Ga2OF4 in #9, temperature: 300 / Boltzmann equation in PET-MAD, on a structure that the potential relaxed and DFT didn't / relative coherence contribution to the lattice thermal conductivity at 300 K (BTE, machine-learned potential) 7.00 % / 4ph share of the total scattering rate of heat-carrying phonons at 300 K (phonon BTE with an ML potential) 6.0 % / MFP below which phonons contribute 50% of κ_lat at 300 K (ML potential, BTE) 27.7 nm / phonon thermal conductivity along a at 300 K from the BTE with MLIP force constants 5.03 W/mK / MLIP-based phonon thermal conductivity in the b direction at 300 K from Boltzmann transport theory 5.51 W/mK / κ_L along c at 300 K (MLIP-BTE) 6.75 W/mK
ordered OsGa2.5Al0.5(201) surface in #35 / DFT-r2SCAN (remark: may be polar) / surface energy 1.49 J/m²
BiMoN3 in #161 / DFT-HSE06 / theoretical bandgap 1.41 eV
Ca3Lu2Ta2Mo3O20 in #15 / DFT-HSE06 / average volume per atom 12.7 Å³ per atom
LuCu in #63 / r2SCAN+rVV10 / compression modulus 83 GPa
ZnAlSbSe in #31 / r2SCAN+rVV10 / D_calc 4.74 g/cm³ / E_compound − E_competing phases 19 meV/atom / atomisation energy per atom 3.25 eV atom⁻¹
AgZn2InSe4 in I-42m, carriers: electrons / PBEsol, with the gap widened to HSE06's / optical dielectric constant ε_∞ with the gap opened to match HSE06 7.1 / static dielectric constant with the band gap corrected to the HSE06 value 10.4
NaAuGe2Cl6 in #205 / DFT-r2SCAN / total magnetic moment per atom 0.00 μ_B/atom
SrMgIr2O6 in #162 / DFT-r2SCAN / heat of formation -1.70 eV atom⁻¹
ScZrPd6(111) surface in #123 / DFT-r2SCAN / surface energy 1.95 J/m²
α-Ta2C in P-3m1, spin-orbit: if heavy / the bands' velocities (r2SCAN, with PBEsol's spin-orbit correction) / Drude plasma frequency calculated with r2SCAN 2.73 eV
LiAlSi3C4 in Pmn21, carriers: holes / PBEsol, with HSE06's band energies / μ_h (best axis, full matrix elements) 560 cm2/V·s / weighted hole mobility μ(m*_DOS/m_e)^(3/2) 300 cm2/V·s / hole transport lifetime τ_tr 89 fs / p-type Seebeck coefficient magnitude predicted by that model for 10¹⁸ carriers/cm³ 440 μV K⁻¹ / acoustic-phonon contribution to the hole resistivity, to the nearest 5% 35 % / valence-band DOS mass m*_DOS based on HSE06 band energies 1.11 m0
cubic perovskite SrSiO3 / DFT-HSE06 / theoretical lowest direct bandgap 5.53 eV / theoretical fundamental gap including spin–orbit effects 4.84 eV / D_calc 5.59 g/cm³ / E_compound − E_competing phases 310 meV/atom; vs experiment: SrSiO3 (hexagonal SrSiO3): density 3.65 g/cm³ (single crystal)
La4Sn5Ge2 in P2/m / DFT-r2SCAN / total magnetic moment per atom 0.00 μ_B/atom
Ag2AuCrS4 in #55 / DFT-r2SCAN / average volume per atom 19.9 Å³ per atom
RuSbAs(100) surface in #14 / r2SCAN+rVV10 / surface energy 1.47 J/m²
SrLa2MoO6 in P21/c / r2SCAN+U / heat of formation -3.14 eV atom⁻¹
wurtzite ZnTe in P63mc / HSE06+D3 / theoretical lowest direct bandgap 2.45 eV / D_calc 5.81 g/cm³ / E_compound − E_competing phases 7 meV/atom; vs experiment: ZnTe (P63mc): band gap 2.3 eV (nanostructure, micro-photoluminescence of single nanowires at room temperature); ZnTe (zincblende, F-43m): density 5.64 g/cm³
W6RuPt in #200 / DFT-r2SCAN / inverse absorption coefficient α⁻¹ at 30.4 nm from time-dependent density functional theory 15.2 nm / inverse absorption coefficient α⁻¹ at 58.4 nm from time-dependent density functional theory 4.5 nm / reflectivity at 30.4 nm (TDDFT) 0.66 % / reflectivity at 58.4 nm (TDDFT) 34.8 %
KGa5SnP6 in #156 / DFT-HSE06 / average volume per atom 22.3 Å³ per atom
Cs4Mg3Br4Cl6 in #139 / DFT-r2SCAN / average volume per atom 30.2 Å³ per atom
MgZnSe2 in R3m / r2SCAN+rVV10 / D_calc 4.25 g/cm³ / E_compound − E_competing phases 32 meV/atom / atomisation energy per atom 3.34 eV atom⁻¹
ordered Hf1.5Ti0.5B2N in #187 / DFT-PBEsol / elastic shear modulus 207 GPa / tensile modulus 494 GPa
HfSn2O6 in #58 / DFT-HSE06 / theoretical lowest direct bandgap 3.70 eV / theoretical fundamental gap including spin–orbit effects 3.71 eV